Calculated properties

Compound	Symmetry	System	measured	Functional	Remark	Result
BaSnZr2O6	Pmm2	-	-	SevenNet-0 (machine-learned potential)	-	shear modulus (Hill average) 55.91 GPa; Young's modulus (Hill average) 143.9 GPa; Poisson's ratio (Hill average) 0.287; longitudinal speed of sound in a polycrystal 5.694 km/s; transverse speed of sound in a polycrystal 3.112 km/s; elastic Debye temperature 415.5 K
antiperovskite NiFe3N	-	-	-	PBEsol	-	spin polarisation near the Fermi level -44.41 %; largest spin moment on one atom 2.271 μB
Na2LiGa3S3Se3	P31c	-	-	PBE	-	density 4.103 g/cm³; mean distance to the nearest neighbour 2.613 Å; lattice constant a 6.434 Å; lattice constant c 13.44 Å
HfTi3O8	P2	(001)-plane biaxial strain: +1%	-	PBEsol	doubtful	mean electron mass 3.26 m_e
MgTe (magnesium telluride)	Fm-3m	-	MgTe (F-43m): band gap = 3.6 eV	LDA	-	theoretical smallest direct gap 1.913 eV
PbSi9	I-4	-	-	GLLB-SC	-	mean electron mass 0.27 m_e
Na3NbO8	I-42m	-	-	PBE	-	density 3.074 g/cm³; mean distance to the nearest neighbour 1.764 Å; lattice constant a 6.214 Å; mean distance from the Na site to its first shell of neighbours 2.761 Å
Cd3S2Se	P3m1	(0001)-plane biaxial strain: -0.75%	-	PBE	-	lattice constant a 4.217 Å; lattice constant c 20.92 Å; density 4.951 g/cm³; mean distance to the nearest neighbour 2.583 Å; shortest distance from Cd to its first shell of neighbours 2.559 Å; longest distance from Cd to its first shell of neighbours 2.677 Å
Nb2CN	R-3m	-	-	PET-MAD-S 1.6 (machine-learned potential)	without LO-TO splitting	top optical phonon 614 cm-1
Au3Pd2Cu2Al2	P3m1	+1.5% strain along [0001], no Poisson relaxation	-	PBEsol	-	density of states within about 0.2 eV of the Fermi level 0.346 states/eV per atom; energy relative to the unstrained cell 2.149 meV/atom; uniaxial stress, positive in tension 3.067 GPa
Mo4SSe7	Pm	(001)-plane biaxial strain: -0.75%	-	rev-vdW-DF2	-	longest distance from Se to its first shell of neighbours 2.542 Å; strain normal to the (001) plane 0.330 %
In2GaAlO6	P-6m2	uniaxial strain ε = -0.8% along [0001]	-	LDA	doubtful	hole mass (harmonic mean over directions) 1.778 m_e
TaZrTi2O8	Cmm2	-	-	r2SCAN	doubtful	density of states within about 0.4 eV of the Fermi level 0.306 states/eV per atom; spin polarisation near the Fermi level 77.94 %
W5MoN6	P-6m2	pressurized to 10 GPa	-	PBE	-	density of states within about 0.4 eV of the Fermi level 0.515 states/eV per atom
tetragonal ruthenium sesquisilicide	P-4c2	-	Ru2Si3 (orthorhombic, Pbcn): hole mass = 7.5 m_e (derived from temperature dependence of transport, Hall mobility and Seebeck)	PBEsol	-	hole mass (harmonic mean over directions) 0.383 m_e
γ-TiCu	-	-	formation enthalpy = -22.25 kJ/mol (calorimetry)	PBE	-	energy of formation -0.14 eV/atom